First-principles data

The (010) surface of orthorhombic AlNbO4 (Pbcn) (5.6 Å film) was studied in r2SCAN, where its calculated minimum direct energy gap equals 4.435 eV.
Within HSE06, a 2D form of bulk Janus 3R-MoSSe (2 layers) is found to have a calculated minimum direct energy gap of 1.706 eV.
Within HSE06+D3(BJ), the (11-20) surface of hexagonal ordered Sr0.5Ca0.5O (P-6m2) (3.4 Å film) is found to have a calculated minimum direct energy gap of 1.553 eV.
In the lab, Al0.2In0.8P (P63mc) shows a band gap of 1.8 eV (nanostructure, 300 K, broad cathodoluminescence peak assigned to the shell). Within PBEsol, the (11-20) surface of In4AlP5 (R3m) (8.3 Å film) is found to have a calculated minimum direct energy gap of 1.371 eV.